PET-OMat-S (machine-learned potential) gives CuNiRhHf (Pmmm, No. 47) (ε$_{biax}$ = +1.6% in the (001) plane) (remark: without LO-TO splitting) a highest zone-center phonon frequency of 228 cm⁻¹.

HSEsol+SOC predicts that Ir$_{2}$CaBaGe$_{6}$ (Amm2, No. 38) (at p = 9 GPa) has a computed band gap of 0.00 eV.

DFT-HSE06 gives Ni$_{2}$Pt$_{7}$ (P$\bar{3}$1m, No. 162) (ε$_{biax}$ = +2.4% in the (11$\bar{2}$0) plane) a density of states within about 0.2 eV of the Fermi level of 0.490 states/eV per atom, a spin polarisation near the Fermi level of -15.45 % and a largest spin moment on one atom of 1.504 μB.

r2SCANh predicts that Hg2Zn3Se4Te (R3m) has a computed band gap of 0.69 eV.

SevenNet-0 (machine-learned potential) gives AlPtO$_{2}$ (R$\bar{3}$m, No. 166) a shear modulus (Hill average) of 72.76 GPa, a Young's modulus (Hill average) of 194.1 GPa, an elastic constant C11 of 281.9 GPa, an elastic constant C12 of 157.3 GPa, an elastic constant C13 of 90.83 GPa and an elastic constant C33 of 544.7 GPa.

SevenNet-0 (machine-learned potential) gives Al$_{3}$FeMn$_{2}$ (P4/mmm, No. 123) (remark: without LO-TO splitting) a highest zone-center phonon frequency of 297 cm⁻¹.

sX-LDA predicts that ZnBa$_{2}$SeO$_{6}$ (Fm$\bar{3}$m, No. 225) has a volume of 11.9 Å³ per atom.

DFT-HSE06 gives Zn$_{4}$Zr$_{4}$CdMg$_{3}$ (I4mm, No. 107) a density of states within about 0.4 eV of the Fermi level of 0.458 states/eV per atom and an energy of mixing from MgZrZn and CdZrZn in the P4/nmm structure of -14.45 meV/atom.

DFT-r2SCAN predicts that delta-SnAu (+1% [11$\bar{2}$0] uniaxial strain) has a mean distance to the nearest neighbour of 2.837 Å.

SOGGA predicts that Cu$_{3}$InY$_{2}$O$_{6}$ (C2/m, No. 12) has a mean electronic relative permittivity of 5.251 and a long-wavelength refractive index (mean over directions) of 2.292.

In the lab, PdV3 (Pm-3n) shows a volume of 13.96 Å³/atom (diffraction). DFT-r2SCAN gives A15 PdV$_{3}$ a volume of 13.7 Å³ per atom.

DFT-HSE06 predicts that AlTlZnSe$_{3}$Te (P1, No. 1) (ε$_{biax}$ = -0.5% in the (001) plane) has a lowest optical phonon at the zone centre (negative if imaginary) of 57.87 cm⁻¹.

Measurements on unstrained AlP (zincblende, F-43m) find a band gap of 2.43 eV (300 K, indirect). DFT-HSE06 gives 2H-AlP (ε$_{biax}$ = -0.8% in the (0001) plane) a computed band gap of 2.72 eV.

MS-B86bl predicts that Ti6IrPd (I4/mmm) has a formation energy of -0.43 eV per atom.

PET-OMAD-S (machine-learned potential) predicts that PdAg$_{5}$ (P$\bar{6}$2m, No. 189) has a lowest optical phonon at the zone centre (negative if imaginary) of 79.26 cm⁻¹.

HSE12 gives Co2Ga2Ge (P-3m1) a volume of 13.0 Å³ per atom.

DFT-PBEsol predicts that Sn$_{4}$GaZnRh$_{6}$ (P6/mmm, No. 191) (keeping the Co$_{6}$ZnGaSn$_{4}$ lattice) has a lowest optical phonon at the zone centre (negative if imaginary) of -103.9 cm⁻¹.

DFT-r2SCAN gives rock-salt CaSe (Fm-3m) (+1.5% uniaxial strain along [111], other dimensions held) an energy relative to the unstrained cell of 1.544 meV/atom and a uniaxial stress, positive in tension of 1.354 GPa.

DFT-HSE06 gives Nb$_{2}$CN (Imm2, No. 44) a density of states within about 0.4 eV of the Fermi level of 0.398 states/eV per atom, a highest zone-centre vibration of the computed cell of 638.5 cm⁻¹ and an energy of mixing from NbN and NbC in the P-6m2 structure of -26.32 meV/atom.

DFT-r2SCAN predicts that LiInS2 (P-3m1) has a mean electron effective mass of 0.42 electron masses.

DFT-PBEsol gives GaNaFr$_{2}$ClF$_{5}$ (I4mm, No. 107) a mean electron effective mass of 0.43 electron masses.

DFT-r2SCAN predicts that Rb2In2PbSn (P4mm) (+3.6% shear strain between [001] and [110]) (remark: doubtful) has a density of states within about 0.2 eV of the Fermi level of 0.177 states/eV per atom.

DFT-r2SCAN gives FeRh2Sb (I4/mmm) a formation energy of -0.26 eV per atom.

evGW0@r2SCAN gives Ca2PtSe (R-3m) a computed band gap of 1.58 eV.